HSE06 predicts that trigonal Zr2NbSe3Te3 (P3m1) (remark: doubtful: it includes the strain energy of another functional's geometry) has a formation energy per atom of -1.07 eV/atom.
GFN1-xTB (tight binding) gives fcc copper an average volume per atom of 14.0 Å³ per atom. Measurements on it find a volume of 11.58 Å³/atom (diffraction).